Computed values

Compound & Space group & Case & Theory & Remark & Result & experiment \\
\hline
SiGe & P63/mmc & - & DFT (PBEsol) & - & density 4.727 g cm⁻³; mean distance to the closest neighbouring atom 2.606 Å; lattice parameter a 3.731 Å; unit-cell edge length c 5.869 Å; smallest separation between any silicon atom and another atom 2.606 Å & - \\
N-phase NbNaO$_3$ & - & uniaxial [0001] strain of +1.5% & DFT (PBE) & - & lattice parameter a 5.523 Å; unit-cell edge length c 14.11 Å; density 4.383 g cm⁻³; mean distance to the closest neighbouring atom 1.998 Å; smallest first-neighbour distance of oxygen 1.887 Å; largest O–ligand distance in the first coordination shell 1.887 Å & unstrained NbNaO3 (R3c): a = 5.481, c = 13.685 Å (12 K, neutron powder diffraction); unstrained NbNaO3 (lueshite, Pbcm): density = 4.44 g/cm³ \\
Sn$_3$STe$_2$ & No. 164 & uniaxial [0001] strain of +1% & DFT (PBEsol) & - & lattice parameter a 4.314 Å; unit-cell edge length c 10.60 Å; density 6.255 g cm⁻³; mean distance to the closest neighbouring atom 3.020 Å; smallest first-neighbour distance of tin 2.911 Å; largest Sn–ligand distance in the first coordination shell 3.132 Å & - \\
VHfS$_4$ & - & 2D sheet, same cell size and shape as HfVSe$_4$ & DFT (PBE) & doubtful & work function 5.73 eV & - \\